DFT results

We ran HISS on MnAlB in C2/m, monoclinic and found that its calculated minimum vertical band gap is 1.418 eV. We ran GW (G0W0 from r2SCAN) on coesite (silicon(IV) oxide) in C2/c, monoclinic (-0.8% biaxial strain in the (010) plane) and found that its calculated minimum vertical band gap is 9.231 eV. Experiment gives unstrained SiO2 (P42/mnm) an optical gap of 8.75 eV (single crystal, 290 K, optical absorption threshold). We ran HSE06+D3(BJ) on C$_{12}$H$_{10}$Cl$_{2}$HgN$_{2}$O$_{4}$ in P$\bar{1}$, triclinic (at 1.5 GPa) and found that its calculated minimum vertical band gap is 3.186 eV. When BaK$_{2}$GeSSe$_{3}$ in P1, triclinic is calculated with r2SCANh, the calculated minimum vertical band gap is 3.027 eV. When Rb$_{2}$TaNbO$_{6}$ in Imm2, orthorhombic (+2.25% shear strain between [010] and [100]) is calculated with DFT-r2SCAN, the calculated minimum vertical band gap is 2.701 eV. When AgZn$_{2}$GaS$_{2}$Se$_{2}$ in Cm, monoclinic is calculated with DFT-HSE06, the calculated minimum vertical band gap is 1.434 eV. We ran PBE0 on Ba2TeSe2 in I4/mmm and found that its calculated minimum vertical band gap is 3.099 eV and its median optical transition energy is 5.712 eV. When CsCl-type magnesium monoxide is calculated with DD-RSH-CAM, the calculated minimum vertical band gap is 6.890 eV. Measurements on MgO (magnesia, Fm-3m) find a band gap of 7.8 eV. When GaAlSe2 in P-6m2 (on the lattice of GaAlTe2) is calculated with HSE06+D3, the calculated minimum vertical band gap is 0.998 eV. We ran evGW0@r2SCAN on Mg2Zn6SeSTe6 in Cm and found that its calculated minimum vertical band gap is 2.591 eV. We ran WC on Li$_{2}$NbVS$_{4}$ in P$\bar{6}$m2, hexagonal and found that its calculated minimum vertical band gap is 0.621 eV. We ran DFT-HSE06 on Sr$_{2}$CoSbO$_{6}$ in I4/m, tetragonal (remark: not the ground state; doubtful: the run may have ended in a false, metastable or unconverged electronic or spin state) and found that its calculated minimum vertical band gap is 2.373 eV and its highest spin moment of any atom is 0.000 μ_B.